DFT results

* InAl₂As₃ (P3m1, #156): DFT (r2SCAN) computed largest E_g near the Fermi energy 1.351 eV, computed highest occupied to lowest unoccupied eigenvalue gap 1.351 eV
* LiNbO3-type ZnGeO3 (R3c), As substituting for Ge, 1 in 8: hybrid DFT (HSE06) computed largest E_g near the Fermi energy 1.996 eV, computed highest occupied to lowest unoccupied eigenvalue gap 0.414 eV, total magnetic moment per cell 1 Bohr magnetons, maximum atom-resolved spin moment 0.260 Bohr magnetons
* CsLiTeCl₆ (P312, #149): hybrid DFT (HSE06) computed largest E_g near the Fermi energy 3.907 eV, computed highest occupied to lowest unoccupied eigenvalue gap 3.907 eV
* ReSeTe, S substituting for Se (site 1 of 2) in a sheet, 1 in 12: hybrid DFT (HSE06) computed largest E_g near the Fermi energy 1.717 eV, computed highest occupied to lowest unoccupied eigenvalue gap 1.717 eV
* Ga₂AlAs₃ (Cc, #9), Te_As (site 3 of 3), sublattice concentration 1/24: hybrid DFT (HSE06) computed largest E_g near the Fermi energy 1.659 eV, computed highest occupied to lowest unoccupied eigenvalue gap 0.000 eV
* In₃Al₃P₂As₄ (C222, #21), S_As, 25% S-doped: hybrid DFT (HSE06) computed largest E_g near the Fermi energy 1.602 eV, computed highest occupied to lowest unoccupied eigenvalue gap 0.000 eV
* SnZnSe₂ (Pmmn, #59), neutral Oᵢ, 32 atoms/cell: rMS-RPBEl computed largest E_g near the Fermi energy 0.305 eV, computed highest occupied to lowest unoccupied eigenvalue gap 0.000 eV
* CdSn₃Zn₂O₆ (Pm, #6), neutral Cdᵢ, 24 atoms/cell: HSE06+D3 computed largest E_g near the Fermi energy 0.733 eV, computed highest occupied to lowest unoccupied eigenvalue gap 0.733 eV
* M'-type YTaO₄: DD-r2SCANH computed largest E_g near the Fermi energy 6.654 eV, computed highest occupied to lowest unoccupied eigenvalue gap 6.654 eV [measured: band gap = 5.1 eV (powder, absorption edge and luminescence excitation)]
* Y₂Sc₄InN₇ (R3̄m, #166), Cd_Sc (site 2 of 2), sublattice concentration 1/12: hybrid DFT (HSE06) computed largest E_g near the Fermi energy 1.635 eV, computed highest occupied to lowest unoccupied eigenvalue gap 0.000 eV
* S (P3₂, #145), Pt_S (site 1 of 2), sublattice concentration 1/27: HSE06+D3(BJ) computed largest E_g near the Fermi energy 2.365 eV, computed highest occupied to lowest unoccupied eigenvalue gap 2.365 eV [measured: undoped S (Fddd): band gap = 2.65 eV (298 K)]
* Sr₃CaF₈ (I4/mmm, #139), Bi_Ca, sublattice concentration 1/4: hybrid DFT (HSE06) (remark: doubtful: the run may have ended in a false, metastable or unconverged electronic or spin state) computed largest E_g near the Fermi energy 6.393 eV, computed highest occupied to lowest unoccupied eigenvalue gap 0.000 eV